Simulation summary

According to evGW0@r2SCAN, Na2AgSb (Cmcm) has a computed minimum direct band gap of 1.133 eV. At the HISS level, BePb2Zn2Te5 (R3m) shows a computed minimum direct band gap of 1.202 eV and a m$_h$* (harmonic average over directions) of 0.517 m0. At the optPBE-vdW level, hexagonal Ba$_3$NAs (P6$_3$/mmc) shows a computed minimum direct band gap of 0.849 eV. According to GW (G0W0@r2SCAN), orthorhombic PtNa$_2$Se$_2$ (Cmc2$_1$) (uniaxial strain ε = -1.2% along [010]) has a computed minimum direct band gap of 2.573 eV. At the HSE06+D3 level, trigonal PtLaI (P$\bar{3}$m1) ((0001) in-plane biaxial strain of +0.75%) shows a computed minimum direct band gap of 1.541 eV, an E$_{strained}$ − E$_{unstrained}$ of 0.693 meV per atom and a mean in-plane stress σ$_∥$ (positive = tensile) of 0.493 GPa. At the HSE06 level, rhombohedral PdSrH$_6$ (R$\bar{3}$m) (same cell size and shape as SrNiH$_6$) shows a computed minimum direct band gap of 3.157 eV. According to r2SCAN-L, orthorhombic MoBiN$_3$ (Pmc2$_1$) (same cell size and shape as YMoN$_3$) has a computed minimum direct band gap of 0.965 eV. At the HSE06 level, triclinic InZn$_3$AgTe$_5$ (P1) shows a computed minimum direct band gap of 1.687 eV. According to HSE06, tetragonal CuK$_4$RbO$_2$Se (P4/mmm) has a computed minimum direct band gap of 2.614 eV. At the vdW-DF-C09 level, orthorhombic silicon(IV) sulfide (Pnnm) shows a computed minimum direct band gap of 0.763 eV. At the mBJ level, MgTe (F-43m) (+2.4% uniaxial strain along [001], other dimensions held) shows a computed minimum direct band gap of 3.340 eV. Measurements on unstrained MgTe (F-43m) find a band gap of 3.6 eV. At the RS-DDH+SOC level, tetragonal GaInAg$_2$S$_4$ (I$\bar{4}$) shows a computed minimum direct band gap of 1.872 eV. According to HSEsol, Cs2AgBiBr6 (Fm-3m) has a computed minimum direct band gap of 3.156 eV. When Cs2AgBiBr6 (Fm-3m) is measured, the smallest direct gap is 2.5 eV (film, optical absorption). At the evGW0@r2SCAN level, GeSi7 (Cm) (-2.4% biaxial strain in the (001) plane) shows a computed minimum direct band gap of 1.560 eV. According to HISS, trigonal AlIn$_2$Sc$_3$N$_6$ (P$\bar{3}$m1) has a computed minimum direct band gap of 4.188 eV. According to PBEsol, tetragonal ZnMgGe$_2$P$_4$ (I$\bar{4}$) (same cell size and shape as MgCdGe$_2$P$_4$) has a computed minimum direct band gap of 0.891 eV. At the HSE06 level, Ag2ScInS4 (I-4) (+1.2% shear strain between [001] and [100]) shows a computed minimum direct band gap of 2.686 eV. At the vdW-DF3-opt2 level, LiSb3O4Cl2 (Amm2) (+1% biaxial strain in the (100) plane) shows a computed minimum direct band gap of 2.555 eV. According to evGW0@r2SCAN, tetragonal Au$_4$CsRbP$_2$ (I$\bar{4}$m2) has a computed minimum direct band gap of 1.350 eV. According to rSCAN, monoclinic K$_2$S$_2$O$_5$ (P2$_1$/m) ((001) in-plane biaxial strain of -0.75%) has a computed minimum direct band gap of 3.973 eV. At the r2SCAN50 level, monoclinic SnSr$_2$I$_6$ (C2/m) ((001)-plane biaxial strain: +3%, cell clamped out of plane) shows a computed minimum direct band gap of 5.330 eV. At the MS-PBEl level, orthorhombic Sc$_2$KF$_7$ (Cmmm) shows a computed minimum direct band gap of 6.586 eV. According to r2SCAN0, tetragonal CuBiSeO (P4/nmm) ((001) in-plane biaxial strain of +0.75%) (remark: doubtful) has a computed minimum direct band gap of 2.196 eV. At the B3PW91 level, monoclinic Mo$_3$S$_2$SeTe$_3$ (Cm) (under an applied pressure of 6 GPa) shows a computed minimum direct band gap of 1.782 eV. According to r2SCAN+SOC, BAl4As4Sb (I-4m2) (+3% shear strain between [100] and [001]) has a computed minimum direct band gap of 0.479 eV. According to PBEsol, SrZnO2 (Pnma) (at 4 GPa) has a computed minimum direct band gap of 2.296 eV. In the lab, SrZnO2 (Pnma) shows a band gap of 3.95 eV (nanostructure, optical absorption edge). At the HSE06 level, monoclinic PtSeS (P2/m) shows a computed minimum direct band gap of 1.368 eV. According to PBEsol+D3(BJ), tetragonal HgRb$_2$GeSe$_4$ (I$\bar{4}$2m) ((100) in-plane biaxial strain of -0.5%) has a computed minimum direct band gap of 1.532 eV. According to HSE06, rhombohedral Sn$_2$RbCsO$_3$ (R$\bar{3}$m) (under an applied pressure of 3 GPa) has a computed minimum direct band gap of 1.478 eV. According to r2SCAN, RbLiBr2 (Immm) (+0.75% uniaxial strain along [100]) has a computed minimum direct band gap of 4.899 eV. According to HSE06, PbGe4O9 (C2) has a computed minimum direct band gap of 5.401 eV. At the BEEF-vdW level, tetragonal ScBa$_2$O$_3$Cl (P4/nmm) shows a computed minimum direct band gap of 3.919 eV.